| Compound | Space group | System | lab value | Theory | Remark | Result |
|---|---|---|---|---|---|---|
| SiC: 4H-SiC with 3 C added and 1 Si removed, structure 4739ff | - | - | - | Our DFT code (PBEsol) | - | ΔE vs. initial structure -2.81 eV |
| Cr³⁺-activated Rb2KAlF6 under 7 GPa | - | - | - | VASP and PySCF (embedded CASSCF) | - | energy of the ²E state 2.443 eV; Stokes shift (4T2) 0.273 eV; luminescence energy 1.804 eV |
| ZrNiSiAs | P4/nmm, no. 129 | - | - | r²SCAN | the magnetic order is undecided | maximum local magnetic moment 0.39 μB; magnetization 0.08 T; absolute spin polarisation at the Fermi level 68 %; energy change from FM to the most stable non-FM ordering 0.0 meV per magnetic atom |
| Al2O3: the α-Al2O3(0001) surface with 2 Al and 2 F added, and 1 O removed, structure 6df320 | - | - | - | Our DFT code (PBEsol) | - | ΔE vs. initial structure -0.36 eV |
| BeGa2O4 | Fd-3m, no. 227 | - | - | r²SCAN | - | heat of formation -2.24 eV atom⁻¹ |
| Si: the Si(001) surface with 1 C, 2 O and 3 H added, structure 994d66 | - | - | - | Our DFT code (PBEsol) | - | ΔE vs. initial structure -0.50 eV |
| Ni11Bi3As10 | R-3m, no. 166 | - | - | r²SCAN | - | mass per unit volume 8.69 g/cc; energy relative to the most stable decomposition products 38 meV per atom; cohesive energy per atom 3.84 eV atom⁻¹; D(EF) 0.49 per eV per atom |
| LaHfTa5Mo3 (001) | P4/nmm, no. 129 | - | - | r²SCAN | - | work function φ 2.96 eV |
| MgOs | P4/nmm, no. 129 | - | - | GGA-PBE | - | volume 17.0 Å³/atom |
| ZnTe, doped with 10^18.82 cm⁻³ P, grown at 850 °C with anion share 0.55 | - | - | - | HSE (33% exact exchange) defect and phase energies in mass action | - | dopant chemical potential relative to saturation -0.0215 eV |
| AlN: AlN with 1 B, 1 Sc and 1 H added, and 2 Al removed, in charge state −1, structure ce1eed | - | - | - | Our DFT code (PBEsol) | - | ΔE vs. initial structure -1.57 eV |
| LaIrAl | Pnma, no. 62 | - | - | GGA-PBE | - | net magnetic moment μ 0.00 μB/atom |
| ballistically displaced Cd in GaSb subjected to −2.5% strain | - | - | - | GGA-PBEsol | - | Frenkel pair formation energy 2.36 eV |
| HeAl8 | Fm-3m, no. 225 | - | - | r²SCAN | - | heat of formation 0.41 eV atom⁻¹ |
| ZrS2Br2 (001) | P-1, no. 2 | - | - | r2SCAN+rVV10 | - | semi-local DFT ionization potential (IP) 6.15 eV; semilocal EA 4.57 eV |
| Te2I | C2/m, no. 12 | - | Te2I (orthorhombic, Pnma): density = 5.88 g/cm³ | rev-vdW-DF2 | - | mass per unit volume 5.75 g/cc |
| NaHf4P5 | C2/m, no. 12 | - | - | r²SCAN | - | mass per unit volume 7.97 g/cc; energy relative to the most stable decomposition products 18 meV per atom; cohesive energy per atom 5.58 eV atom⁻¹; D(EF) 0.30 per eV per atom |
| Na-doped SnS (10^18.56 cm⁻³) grown at 300 °C with an anion share of 1 | - | - | - | VASP (PBEsol with hybrid band edges) | an upper limit | common logarithm of the compensating charge per cubic centimetre 12 |
| Lu5Pd4 | I4/mmm | interstitial H | - | r²SCAN | - | binding energy of a single interstitial H atom 1.17 eV; volume change on inserting one H atom -2.0 Å3; H-induced change in net cell magnetic moment (one atom added) 0.00 μB |
| Tl2Sb4O9 | P3, no. 143 | - | - | HSE | - | calculated band-gap energy 3.28 eV |
| ThRu3C (111) | Pm-3m, no. 221 | - | - | r²SCAN | - | E_surf 2.09 J/m2 |
| Ge: germanium with 1 F and 1 Ge added, in charge state +1, structure 429757 | - | - | - | Our DFT code (PBEsol) | - | ΔE vs. initial structure 0.12 eV |
| HfO2: monoclinic HfO2 with 2 F and 1 Ti added, and 1 Hf and 1 O removed, structure aa2501 | - | - | - | Our DFT code (PBEsol) | - | ΔE vs. initial structure -0.77 eV |
| V7Fe14Ga3Ge4 | Immm, no. 71 | - | - | r²SCAN | - | net magnetic moment μ 0.00 μB/atom |
| GaP grown in a hydrogen ambient (10^−2 bar, 850 °C, anion share 0) with Zn at a doping level of 10^16.8 cm⁻³ and given a post-growth anneal at 500 °C | - | - | - | VASP (PBEsol with hybrid band edges) | - | decimal logarithm of the hole number density per cubic centimetre 16.78; common logarithm of the compensating charge per cubic centimetre 12.1; log10 of the solid solubility limit in atoms/cm³ 18.55; dopant chemical potential relative to saturation -0.755 eV |
| Ta4SiSb2 (110) | I4/mcm, no. 140 | - | - | r²SCAN | on (110), nearest to Ta | Ea(H2* dissociation, r2SCAN) 0.06 eV; r2SCAN transition-state energy for H2 dissociation -0.20 eV; r2SCAN dissociative adsorption energy of H2 (adjacent fragments) -0.86 eV |
| NaMgAs | P4/nmm, no. 129 | - | volume = 23.26 Å³/atom (diffraction) | r2SCAN+rVV10 | - | volume 22.6 Å³/atom |
| monoclinic Gd2O3 | - | - | Gd2O3 (Ia-3): volume = 15.80 Å³/atom (293 K, diffraction) | r²SCAN | - | volume 14.5 Å³/atom |
| Ag3VS4 | I-42m | - | - | r²SCAN | - | volume 22.2 Å³/atom |
| Zn-doped GaSb (10^20.53 cm⁻³) grown at 700 °C with an anion share of 0.8 | - | - | - | HSE (33% exact exchange) defect energies in mass action | in holes, at the solubility limit | log10 of the doping limit per cubic centimeter 20.53 |
| bcc Fe | Im-3m, no. 229 | - | volume = 11.73 Å³/atom (diffraction) | r²SCAN | - | volume 11.8 Å³/atom |
| KSr5TaO8 | Immm, no. 71 | - | - | a hybrid's calculation of manganese's light (HSE06 ΔSCF on r2SCAN+U's structure, scaled to measurement) | - | Mn⁴⁺ R-line energy 1.91 eV |